PET-OMAD-S (machine-learned potential) predicts that RuIrGa2 (Fm-3m) (remark: without LO-TO splitting) has an ω<sub>max</sub>(Γ) of 214 1/cm.

r²SCAN gives TiTa3Si2 (Fmm2) (+0.5% biaxial strain in the (001) plane) (remark: without LO-TO splitting) an ω<sub>max</sub>(Γ) of 431 1/cm.

GGA-PBEsol predicts that NiO (R-3m) has a maximum spin magnetic moment on a single atom of 1.306 Bohr magnetons. In experiments on it, the ordered moment is 2 μB (rhombohedral, for Ni, neutron diffraction).

GGA-PBEsol predicts that Ba2V3O9 (P21) (+1% biaxial strain in the (001) plane, other dimensions held) has a lowest optical-branch frequency at the BZ center (negative for an imaginary mode) of 49.89 1/cm.

r2SCAN+rVV10 gives defect stannite ZnGa2Se4 (I-42m) a mean atomic volume of 23.6 Å^3/atom.

revPBE0 gives KBeSb (P63/mmc) a calculated VBM–CBM gap of 2.07 eV.

r²SCAN gives ZnTa<sub>2</sub>O<sub>6</sub> (zinc tantalum oxide) (Imm2, orthorhombic) a lattice constant a of 5.625 Å, a lattice parameter b of 7.483 Å, a lattice constant c of 5.152 Å, a theoretical density of 8.014 g/cm^3 and an average nearest-neighbor distance ⟨d<sub>NN</sub>⟩ of 1.937 Å.

PET-MAD-S 1.6 (machine-learned potential) predicts that K<sub>2</sub>LiIrCl<sub>6</sub> (potassium lithium iridium chloride) (I4/m, tetragonal) has a ΔH<sub>f</sub> of -1.62 eV atom⁻¹.

PET-OMAD-S (machine-learned potential) gives Sc<sub>2</sub>Ni<sub>2</sub>Ge (scandium nickel germanide) (Immm, orthorhombic) (+3% (010) biaxial strain, out-of-plane dimension fixed) (remark: without LO-TO splitting) an ω<sub>max</sub>(Γ) of 247 1/cm.

r²SCAN predicts that the Cu-Ni compound Cu<sub>4</sub>Ni (C2/m, monoclinic) has a ΔH<sub>f</sub> of 0.02 eV atom⁻¹.

DD-r2SCANH gives HfTiO<sub>4</sub> (hafnium titanium oxide) (P2<sub>1</sub>/m, monoclinic) a calculated lowest direct bandgap of 4.782 eV.

r²SCAN predicts that NiN (nickel nitride) (F-43m, cubic) has a theoretical density of 6.143 g/cm^3, an average nearest-neighbor distance ⟨d<sub>NN</sub>⟩ of 1.855 Å, a lattice constant a of 4.284 Å and an average nearest-neighbor distance at the 4-coordinate Ni site of 1.855 Å.

PET-OMAD-S (machine-learned potential) gives Ca2Pt2Cd (C2/m) a mean atomic volume of 21.7 Å^3/atom.

GGA-PBEsol predicts that Y<sub>6</sub>TeO<sub>12</sub> (R-3, rhombohedral) has a ΔH<sub>f</sub> of -3.21 eV atom⁻¹.

HISS gives AgIn<sub>2</sub>AlF<sub>6</sub> (silver indium aluminum fluoride) (Fm-3m, cubic) a hole conductivity effective mass (directional harmonic mean) of 1.794 m0, a C<sub>11</sub> of 73.88 GPa, a C<sub>12</sub> of 43.56 GPa, a C<sub>44</sub> of -6.70 GPa and a highest Γ-point phonon frequency of the simulation cell of 560.8 1/cm.

PET-OMat-S (machine-learned potential) predicts that Sn<sub>3</sub>MgSe<sub>2</sub>Te<sub>2</sub> (R3m, rhombohedral) has a lowest optical-branch frequency at the BZ center (negative for an imaginary mode) of 36.35 1/cm.

rVV10 gives Hf<sub>3</sub>Se<sub>5</sub>Te (R3, rhombohedral) a K<sub>0</sub> of 33 GPa.

CAM-B3LYP gives InVO<sub>4</sub> (indium vanadium oxide) (I4<sub>1</sub>/a, tetragonal) a calculated lowest direct bandgap of 6.540 eV.

rSCAN gives the Ti-Nb-Al compound TiNb<sub>3</sub>Al<sub>4</sub> (Pm, monoclinic) (remark: doubtful: it includes the strain energy of another functional's geometry) a mixing enthalpy with respect to Pnma TiAl and Pnma NbAl of -2.508 meV atom⁻¹.

PET-OMAD-S+D3(BJ) (machine-learned potential) gives InGa5BAs7 (R3m) (-3% uniaxial strain along [0001]) (remark: without LO-TO splitting) an ω<sub>max</sub>(Γ) of 646 1/cm.

LDA gives SrY2P (R-3m) (on the lattice of CaY2P) a N(E) within ~0.2 eV of E<sub>F</sub> of 1.042 states/eV per atom and a Fermi velocity averaged over the Fermi surface of 2.244 10⁵ m/s.

HSE gives SrAg4In (F-43m) (remark: doubtful: it includes the strain energy of another functional's geometry) a ΔH<sub>f</sub> of -0.22 eV atom⁻¹.

PET-OMat-S (machine-learned potential) gives Ru2B3 (P63/mmc) a mean atomic volume of 9.5 Å^3/atom. When it is measured, the volume is 9.36 Å³/atom (diffraction).

mBEEF gives TiFeNiAl (F-43m) (+4.5% biaxial strain in the (001) plane) a N(E) within ~0.2 eV of E<sub>F</sub> of 0.378 states/eV per atom, a Fermi velocity averaged over the Fermi surface of 3.389 10⁵ m/s, a spin polarization P close to the Fermi level of 74.31 %, a maximum spin magnetic moment on a single atom of 1.218 Bohr magnetons, an energy difference ΔE with respect to the unstrained lattice of 38.11 meV atom⁻¹ and an average in-plane normal stress (+ tensile, − compressive) of 11.00 GPa.

LDA predicts that MgTe (R3m) has a mean atomic volume of 32.3 Å^3/atom. Experimentally, MgTe (P63mc) has a volume of 33.00 Å³/atom (diffraction).

HSE06+D3 gives BaSb<sub>2</sub>O<sub>4</sub> (R-3m, rhombohedral) (remark: without LO-TO splitting) an ω<sub>max</sub>(Γ) of 782 1/cm.

r²SCAN predicts that Sr<sub>2</sub>Ni<sub>2</sub>Ru<sub>2</sub>Si<sub>3</sub>Ge (C2, monoclinic) (biaxially strained by +0.75% in the (001) plane) (remark: without LO-TO splitting) has an ω<sub>max</sub>(Γ) of 414 1/cm.

v2-sregTM gives NaGeP (P6<sub>3</sub>mc, hexagonal) a hole conductivity effective mass (directional harmonic mean) of 0.435 m0.

PET-OMAD-S (machine-learned potential) predicts that Pt3Au2 (P-3m1) (+3% biaxial strain in the (11-20) plane) (remark: without LO-TO splitting) has an ω<sub>max</sub>(Γ) of 142 1/cm.

GGA-PBEsol gives ScLiSTe (R-3m, rhombohedral) a Debye temperature derived from elastic moduli of 254.2 K.

GGA-PBEsol predicts that Hf<sub>2</sub>Nb<sub>2</sub>CN (Cmmm, orthorhombic) (using the Hf<sub>2</sub>Zr<sub>2</sub>CN cell parameters) has a total EPC strength λ of 0.582 and an average distance an electron travels between collisions at 300 K of 3.438 nm.

optB88-vdW predicts that KAuO<sub>2</sub> (potassium gold oxide) (Cmcm, orthorhombic) (biaxially strained by +1.5% in the (001) plane) has an energy difference ΔE with respect to the unstrained lattice of 1.747 meV atom⁻¹ and an average in-plane normal stress (+ tensile, − compressive) of 0.957 GPa.